Simulation summary

hexagonal TaWS₂Se₂ (P-6m2) was studied in r2SCAN (remark: doubtful), where its DOS within ~0.4 eV of EF equals 0.369 states/eV per atom. A (010)-oriented surface of orthorhombic WMo intermetallic (Cmmm) (d_slab = 8.9 Å) was studied in LDA, where its computed bandgap equals 0.00 eV. Within PBE, the (001) surface of CrSb2 (Pnnm) (4.7 Å film) (remark: not the ground state) is found to have an E_vac − EF of 3.88 eV. A neutral Hf antisite on the Zr site (HfZr) (8-fold site) in tetragonal hafnium zirconium titanium oxide HfZr₂TiO₈ (I-4) (24-atom supercell) was studied in r2SCAN, where its avg. 1NN radial relaxation around the defect (+ outward, − inward) equals -0.017 angstrom and its maximum host-atom displacement Δr_max equals 0.024 angstrom. Within PBEsol, monoclinic tantalum tungsten molybdenum phosphide TaWMoP₃ (Cm) is found to have a DOS within ~0.4 eV of EF of 0.443 states/eV per atom. trigonal tantalum niobium nitride TaNbN (P3m1) was studied in SevenNet-0 (machine-learned potential), where its V/N equals 13.7 Å^3/atom. Within PBE+D3(BJ), the (11-20) surface of MgSiN2 (R3m) (7.7 Å film) is found to have an ionization potential of 4.85 eV. Within r²SCAN+rVV10, rhombohedral BiI₃ is found to have a computed direct band gap of 2.682 eV. Experiment gives it a smallest direct gap of 1.96 eV (single crystal, spectroscopic ellipsometry).